Simulation summary

Compound; Symmetry; System; Method; Remark; Result; experiment
monoclinic MnRhCl₆; C2; spins parallel; r²SCAN+rVV10; -; maximum local spin moment 3.849 μ_B; -
Tl2LiAlH6; Fm-3m; -; r2SCAN; -; "direction-averaged hole mass m_h (harmonic mean) 0.434 m₀; median energy of optical transitions 5.255 eV"; -
NaBiS2; R3m; R3m order with 55% unlike pairs; HSE06; -; volume per atom 24.8 Å³ per atom; -
tetragonal HgAt₂; I4̄2d; -; HISS; -; volume per atom 45.6 Å³ per atom; -
tetragonal HfMn₂Zn₃; P4/mmm; -; HSE06; not the ground state; volume per atom 16.5 Å³ per atom; -
La2NiO4; I4/mmm; +4.5% uniaxial strain along [001]; PBEsol; "not the ground state; doubtful"; volume per atom 13.1 Å³ per atom; unstrained La2NiO4 (I4/mmm): volume 13.52 Å³/atom (diffraction)
tetragonal FePdSb; P4/nmm; -; PBEsol; -; ΔE_f -0.16 eV atom⁻¹; -
Pb4GeSi7; P3m1; -; r2SCAN; -; volume per atom 26.7 Å³ per atom; -
Sr2Lu2O5; P4/mmm; -; PBEsol; -; ΔE_f -3.10 eV atom⁻¹; -
orthorhombic SrGa₂O₄ (strontium gallate); Pnma; on the lattice of CaGa2O4; PBEsol; -; direction-averaged hole mass m_h (harmonic mean) 1.279 m₀; -
TiVPd4; C2/m; -; r2SCAN; without LO-TO splitting; maximum zone-center phonon frequency (no LO-TO splitting) 263 cm-1; -
cubic CrTl; Fd3̄m; -; mBEEF; -; "DOS within ~0.2 eV of E_F 0.447 states/eV per atom; average electron speed at the Fermi level 7.837 10⁵ m/s; maximum local spin moment 4.161 μ_B"; -
trigonal NiAg₂CuAl₄; P3m1; -; r2SCAN; -; DOS within ~0.2 eV of E_F 0.193 states/eV per atom; -
tetragonal Zn₄NiCuGa₂; P4/mmm; -; HSE06; -; DOS within ~0.2 eV of E_F 0.232 states/eV per atom; -
orthorhombic Sr₂IrRhZn₄; Amm2; -; r²SCAN+D3(BJ)-ATM+SOC; doubtful: it includes the strain energy of another functional's geometry; ΔE_f -0.36 eV atom⁻¹; -
orthorhombic CaLaY₂Te₄; Imma; Imma order with 46% unlike pairs; PET-OMat-S (machine-learned potential); -; volume per atom 31.2 Å³ per atom; -
bcc elemental tin; Im3̄m; at 1.5 GPa; SCAN; -; volume per atom 25.9 Å³ per atom; Sn (I41/amd) at ambient pressure: volume 27.06 Å³/atom (298 K, diffraction)
rhombohedral NaCdF₃; R3c; -1% uniaxial strain along [11-20]; SevenNet-l3i5 (machine-learned potential); -; volume per atom 15.0 Å³ per atom; -
trigonal Cu₂HfP₂; P3̄m1; -1% biaxial strain in the (0001) plane; PET-OMAD-S (machine-learned potential); -; volume per atom 14.7 Å³ per atom; -
Fe6GaCd; P4/mmm; on the lattice of Fe6GaIn; HSE06; doubtful: it relaxed to a cell whose proportions differ from the given one's by over 8%; "C13 104.0 GPa; C33 115.0 GPa; C44 75.33 GPa; maximum local spin moment 3.171 μ_B; Poisson's ratio (Hill) 0.339"; -
monoclinic CdMnS₂; Cm; +0.5% biaxial strain in the (100) plane; LDA; doubtful; direction-averaged hole mass m_h (harmonic mean) 0.913 m₀; -
PuIr2Si2; P4/nmm; +1.5% uniaxial strain along [110]; PBEsol; not the ground state; magnetic moment per atom 1.00 μB per atom; -
tetragonal Cs₂MnCl₅Br; I4mm; spins parallel; r2SCAN; -; maximum local spin moment 3.032 μ_B; -
tetragonal MgHfO₃ (magnesium hafnate); P4mm; -; PBEsol; doubtful: the cell is unstable against strain in DFT; "C11 238.7 GPa; C12 28.48 GPa; C13 103.3 GPa; C33 146.7 GPa; C44 -71.28 GPa"; -
Sc2Pd3ZnSi4; P-4m2; -; HISS; -; volume per atom 15.8 Å³ per atom; -
monoclinic Y₈Te₃; C2/m; +2% biaxial strain in the (100) plane; r2SCAN; -; calculated energy gap 0.00 eV; -
tetragonal Al₂Co₅Ni; I4/mmm; -; BEEF-vdW; -; volume per atom 11.5 Å³ per atom; -
NaLi2CrO4; I-42m; -; TASK; -; magnetic moment per atom 0.12 μB per atom; -
tetragonal CaAgBi₂; P4/nmm; -; HSE06; -; calculated energy gap 0.00 eV; -
cubic Cs₂InBiI₆; Fm3̄m; -; evGW0@r²SCAN; -; calculated energy gap 0.98 eV; -
tetragonal V₅RuGe₂; P4̄m2; -; PBEsol; -; bulk elastic modulus 221 GPa; -
SrCo2O3; Cmmm; -; r2SCAN; -; electron spin polarization in an energy window around E_F -47.76 %; -